Computed values

intermetallic TaFeIr2Al2 (P-3m1) | r²SCAN, from the Fermi surface | mean plasma frequency: 2.96 eV
intermetallic Fe3Sn4(20-1) (C2/m) | DFT-r2SCAN | specific surface energy: 0.88 J m-2
Sr4Bi6O13 (strontium bismuth oxide) (Amm2) | DFT-HSE06 | E_f: -1.77 eV atom⁻¹
Fe2O3 (Cmcm) | DFT-r2SCAN | volume: 13.8 Å³ per atom [measured: Fe2O3 (R-3c): volume 10.09 Å³/atom (diffraction)]
Li4Sr3Si2N6 (Cm) | DFT-r2SCAN | E_f: -1.01 eV atom⁻¹
Pb3HgRu4O14 (lead mercury ruthenium oxide) (C2) | DFT-r2SCAN | E_f: -1.12 eV atom⁻¹
Li2PbW3O12 (lithium lead tungsten oxide) (P2/c) | r²SCAN+U | volumetric mass density: 7.72 g/cm^3 | E_hull (compound itself excluded from the hull): 16 meV atom⁻¹
BaAuGe (barium gold germanide) (P63/mmc), (11-24) surface plane | DFT-r2SCAN | specific surface energy: 0.65 J m-2
Nd2Sc13Hf15N30 (C2/m) | DFT-r2SCAN | G: 172 GPa | E: 416 GPa
TlIn7P8S32 (I-4) | HSE06+D3 | computed VBM–CBM gap: 2.80 eV
Mg2AlSiSe4 (P-3m1) | DFT-HSE06 | magnetization M: 0.00 μB/atom
Ir4SnSb3 (iridium tin antimonide) (R3) | DFT-r2SCAN | volumetric mass density: 13.92 g/cm^3 | E_hull (compound itself excluded from the hull): 307 meV atom⁻¹ | cohesive energy E_c: 4.92 eV atom⁻¹ | D(E_F): 0.43 per eV per atom